Calculated properties

We ran PET-OMat-S (machine-learned potential) on In1 La6 Pb2 (space group P-62m) and found that its atomic volume is 34.7 Å³ per atom. We ran r²SCAN on ordered Sr0.5Ca0.5Ni4Sn2 (space group I422) (+1.6% biaxial strain in the (110) plane) and found that its atomic volume is 16.8 Å³ per atom. We ran PET-OMat-S (machine-learned potential) on In1 Mn1 Nb6 (space group Pm-3) and found that its atomic volume is 17.7 Å³ per atom. When Al1 C2 Pb1 Ti4 (space group P-6m2) is calculated with rVV10, the atomic volume is 15.1 Å³ per atom. When Al4 Co1 Mn8 Ni3 (space group P-43m) (+0.8% uniaxial strain along [110]) is calculated with PBEsol (remark: doubtful), the atomic volume is 11.5 Å³ per atom. Experiment gives unstrained Ni2Si (Pnma) a volume of 10.87 Å³/atom (diffraction). When orthorhombic dinickel silicide (-1% uniaxial strain along [010]) is calculated with PET-OMat-S (machine-learned potential), the atomic volume is 10.9 Å³ per atom. We ran MACE-MPA-0 (machine-learned potential) on C2 Cr3 N4 W3 (space group P3m1) and found that its atomic volume is 9.2 Å³ per atom. We ran r²SCAN on ordered BaZn2Si1.5Ge0.5O7 (space group Pm) and found that its atomic volume is 14.3 Å³ per atom. We ran r²SCAN on ordered Cd0.5Hg0.5S0.5Se0.5 (space group Ima2) (+1% biaxial strain in the (001) plane) and found that its atomic volume is 27.6 Å³ per atom. When Mg2Cd2SSe2Te (space group Amm2) is calculated with PET-OMat-S (machine-learned potential), the atomic volume is 29.0 Å³ per atom. We ran PET-MAD-S 1.6 (machine-learned potential) on In1 Mo1 N2 (space group Pmm2) (remark: doubtful: it relaxed to a cell whose proportions differ from the given one's by over 8%) and found that its atomic volume is 13.1 Å³ per atom. We ran PET-OMAD-S (machine-learned potential) on trizinc diantimonide (space group R-3c) and found that its atomic volume is 21.4 Å³ per atom. When Re1 S6 V2 (space group Cm) is calculated with rVV10, the atomic volume is 17.5 Å³ per atom. When Au1 Ir1 Ni6 (space group P4/mmm) is calculated with r²SCAN, the atomic volume is 12.0 Å³ per atom. We ran PBEsol on Al2 Co2 Cu1 Hf1 Ir2 (space group P-4m2) (+1.5% biaxial strain in the (001) plane) and found that its atomic volume is 13.4 Å³ per atom. Experiment gives InGaO3 (P63/mmc) a volume of 11.42 Å³/atom (diffraction). We ran PET-OMAD-S (machine-learned potential) on hexagonal InGaO3 (space group P63/mmc) and found that its atomic volume is 11.6 Å³ per atom. When La2 Ni1 Pd1 Pt8 (space group P6/mmm) (-2% biaxial strain in the (10-10) plane) is calculated with PET-OMAD-S (machine-learned potential), the atomic volume is 17.6 Å³ per atom. We ran SevenNet-0 (machine-learned potential) on Cd2ZnTe3 (space group Immm) and found that its atomic volume is 27.3 Å³ per atom. We ran r2SCAN+D3(BJ) on C3H6S (space group P21/c) and found that its atomic volume is 9.9 Å³ per atom. When Ge4 Nd1 Rh6 (space group P-6m2) (at 16 GPa) is calculated with AM05, the atomic volume is 14.3 Å³ per atom. We ran HSE06 on ordered ScSi0.25Ge0.75 (space group Cm) and found that its atomic volume is 18.7 Å³ per atom. We ran r²SCAN on Al1 Ge2 Ir3 Mo2 W1 (space group Pm) and found that its atomic volume is 14.9 Å³ per atom. When boron monosulfide (space group P63mc) is calculated with r2SCAN+rVV10, the atomic volume is 11.7 Å³ per atom. When Al1 Ni2 Pt3 (space group Cmmm) is calculated with HSE06 (remark: doubtful), the atomic volume is 13.7 Å³ per atom. When Lu2 Se1 Si1 (space group R-3m) is calculated with HSE06, the atomic volume is 23.4 Å³ per atom. When Ca2 O8 Ta3 (space group C2/m) is calculated with LDA, the atomic volume is 12.7 Å³ per atom. When As2 Cs3 Na6 O12 Sb1 (space group I222) is calculated with PET-OMAD-S (machine-learned potential), the atomic volume is 17.3 Å³ per atom. When Al5 As5 Ga1 Se1 (space group P1) is calculated with HSE06, the atomic volume is 18.4 Å³ per atom. When ordered In2S2Te0.5Se0.5 (space group Cm) is calculated with HSE06+D3, the atomic volume is 25.2 Å³ per atom. We ran r2SCAN+D3(BJ) on Br1 P1 Po1 (space group P3m1) and found that its atomic volume is 27.8 Å³ per atom. In experiments on unstrained In6S7 (P21/m), the volume is 22.86 Å³/atom (diffraction). When hexaindium heptasulfide (space group P21/m) (-0.8% uniaxial strain along [010]) is calculated with r²SCAN, the atomic volume is 23.4 Å³ per atom. We ran r²SCAN on Pd2AuTe6 (space group P-31m) (P-31m order with 67% unlike pairs) and found that its atomic volume is 25.4 Å³ per atom.